MACE-MPA-0 (machine-learned potential) gives Ti6BSi2 (space group P-62m) a volume of 14.6 Å3/atom. Experiment gives it a volume of 14.86 Å³/atom (diffraction).

PBEsol gives rock salt aluminium arsenide (space group Fm-3m) a volume of 18.1 Å3/atom. Measurements on AlAs (F-43m) find a volume of 22.67 Å³/atom (diffraction).

PET-OMAD-S+D3(BJ) (machine-learned potential) gives orthorhombic GaAlP2 (space group Pmn21) (biaxially strained by -1.5% in the (001) plane) a volume of 19.5 Å3/atom.

LDA predicts that trigonal germanium(IV) oxide (space group P3121) (6 GPa) has a volume of 11.4 Å3/atom. In the lab, GeO2 (P42/mnm) at ambient pressure shows a volume of 9.21 Å³/atom (diffraction).

r2SCAN+D3(BJ) gives aluminium antimonide a volume of 29.1 Å3/atom. Experiment gives it a volume of 28.86 Å³/atom (diffraction).

PBEsol predicts that Al2GaP2As (space group P3m1) has a volume of 21.5 Å3/atom.

LDA gives hexagonal boron nitride (space group P-6m2) (biaxially strained by -1.5% in the (0001) plane) a volume of 8.3 Å3/atom. Experiment gives unstrained BN (F-43m) a volume of 5.91 Å³/atom (diffraction).

PW91 gives orthorhombic Ge7C (space group Amm2) a volume of 20.8 Å3/atom.

TPSS predicts that LiNbO3-type ZnSnO3 (space group R3c) has a volume of 11.5 Å3/atom.

PBE predicts that tetragonal Hf2CN (space group P4/mmm) (biaxially strained by +1% in the (100) plane) has a volume of 12.3 Å3/atom.

PBE predicts that cubic DyPdBi (space group F-43m) (remark: not the ground state) has a volume of 25.9 Å3/atom.

LDA gives CoAuCuIn (space group F-43m) a volume of 14.1 Å3/atom.